In the lab, CsPbI2Br (P21/m) shows a volume of 48.16 Å³/atom (295 K, diffraction).
Q: What does r²SCAN-L give for orthorhombic CsPbI2Br [Pnma, no. 62]?
A: The volume is 45.7 Å³ per atom.

Task: estimate the r²SCAN+rVV10 result for LuNi [Pnma].
Answer: volume 18.1 Å³ per atom

In experiments on CaMn2O4 (Pbcm), a = 3.127, b = 9.899, c = 9.627 Å (2 K, diffraction, on the paper's own axes).
Q: What does vdW-DF3-opt2 give for orthorhombic CaMn2O4 [Pbcm, no. 57]?
A: The lattice constant a is 3.165 Å, the lattice constant b is 9.871 Å and the lattice constant c is 9.649 Å.

Q: What does LDA give for orthorhombic CaSnO3 [Pnma, no. 62]?
A: The energy of formation is -2.61 eV per atom.

Experiment gives MoN (P63mc) a bulk modulus of 345 GPa (powder, synchrotron X-ray diffraction in a diamond anvil cell).
Q: What does vdW-DF3-opt2 give for delta-MoN [P6_3mc, no. 186]?
A: The bulk modulus is 352 GPa.

Task: estimate the HSEsol result for tetragonal LiGdF4 [I4_1/a, no. 88].
Answer: isotropic shear modulus 33.3 GPa, isotropic Young's modulus 88.3 GPa, isotropic Poisson's ratio 0.327, elastic constant C11 119 GPa, elastic constant C12 56.6 GPa and elastic constant C13 65.5 GPa

In the lab, TiN (Fm-3m) shows a longitudinal speed of sound of 9.4 km/s (Brillouin scattering), a transverse speed of sound of 5.72 km/s (Brillouin scattering) and a Debye temperature of 636 K (B1, calorimetric, computed per mole of metal atoms only, low-temperature specific heat).
Q: What does vdW-DF3-opt2 give for rock-salt TiN [Fm-3m]?
A: The longitudinal speed of sound is 10.1 km/s, the transverse speed of sound is 6.02 km/s and the Debye temperature is 935 K.

In the lab, Fe2P (P-62m) shows a volume of 10.77 Å³/atom (diffraction).
Q: What does r²SCAN+rVV10 give for barringerite (Fe2P)?
A: The volume is 10.9 Å³ per atom.

Measurements on BeTe (F-43m) find a C11 of 89 GPa (film, Raman frequencies of folded acoustic phonons).
Q: What does PBE0 give for B3 BeTe?
A: The isotropic shear modulus is 43.8 GPa, the isotropic Young's modulus is 106 GPa, the isotropic Poisson's ratio is 0.209, the elastic constant C11 is 104 GPa, the elastic constant C12 is 38.8 GPa and the elastic constant C13 is 38.8 GPa.

Experimentally, CsSbSe2 (P21/c) has a volume of 35.65 Å³/atom (diffraction).
Task: estimate the SCAN result for monoclinic CsSbSe2 [P2_1/c, no. 14].
Answer: volume 36.5 Å³ per atom

In the lab, YIr2 (Fd-3m) shows a formation enthalpy of -178 kJ/mol (give or take 0.029, by direct-synthesis calorimetry).
Task: estimate the PBE result for C15 YIr2 [Fd-3m, no. 227].
Answer: energy of formation -0.80 eV per atom

As measured, PbVO2(SeO3)F (Pbca) has a = 8.147, b = 13.026, c = 9.812 Å (293 K, diffraction, on the paper's own axes).
Q: What does MS2 give for orthorhombic PbVO2(SeO3)F [Pbca, no. 61]?
A: The lattice constant a is 8.161 Å, the lattice constant b is 12.926 Å and the lattice constant c is 9.856 Å.

Task: estimate the r²SCAN+rVV10 result for orthorhombic ZnSiN2 [Pna21].
Answer: volume 10.2 Å³ per atom

In experiments on K2CuNbS4 (Fddd), the volume is 26.50 Å³/atom (diffraction).
Task: estimate the B3LYP result for orthorhombic K2CuNbS4 [Fddd, no. 70].
Answer: volume 28.8 Å³ per atom

Task: estimate the PBE0 result for α-SrSiO3.
Answer: calculated band gap 7.16 eV

In experiments on SbTeI (C2/m), the volume is 34.63 Å³/atom (diffraction).
Q: What does vdW-DF3-opt2 give for SbTeI [C2/m]?
A: The volume is 35.1 Å³ per atom.

Q: What does B3LYP give for K2EuSiSe5 [P21/c]?
A: The net moment is 0.78 μB per atom.

Task: estimate the r²SCAN+rVV10 result for delafossite CuGaO2 [R-3m].
Answer: cohesive energy 4.77 eV per atom

In the lab, CuI (F-43m) shows a longitudinal speed of sound of 2.797 km/s (zincblende, single crystal, 300 K, Hill average of single-crystal constants, ultrasonic pulse) and a Debye temperature of 165 K (from elastic constants, from the elastic constants measured by Hanson et al.).
Q: What does r²SCAN+D4 give for gamma-CuI?
A: The longitudinal speed of sound is 3.38 km/s, the transverse speed of sound is 1.64 km/s and the Debye temperature is 181 K.

Q: What does LAK give for scheelite-type BaMoO4?
A: The elastic constant C33 is 91.1 GPa, the elastic constant C44 is 30.2 GPa and the elastic constant C66 is 36.2 GPa.

Measurements on BiTeI (P3m1) find an optical gap of 0.45 eV (295 K, indirect edge, includes energy of participating phonon, absorption edge).
Task: estimate the G0W0 and the Wannier-Mott model, for the lowest exciton, which may be dark or indirect result for trigonal BiTeI [P3m1, no. 156] (structure relaxed with r2SCAN+rVV10) (remark: with the binding by the Wannier–Mott model).
Answer: calculated optical gap 1.80 eV

Measurements on Cd2Re2O7 (Fd-3m) find a volume of 12.13 Å³/atom (diffraction).
Q: What does r²SCAN+rVV10 give for Cd2Re2O7 [Fd-3m]?
A: The volume is 12.1 Å³ per atom.

In experiments on AgInTe2 (I-42d), the band gap is 0.97 eV (chalcopyrite, 300 K).
Q: What does PBE give for tetragonal AgInTe2 [I-42d, no. 122]?
A: The calculated band gap is 0.00 eV.

Task: estimate the revPBE result for triclinic CuWO4 [P-1] (remark: it relaxed far from the starting structure).
Answer: isotropic shear modulus 28.2 GPa, isotropic Young's modulus 72.0 GPa, isotropic Poisson's ratio 0.275, elastic constant C11 115 GPa, elastic constant C12 71.9 GPa and elastic constant C13 67.8 GPa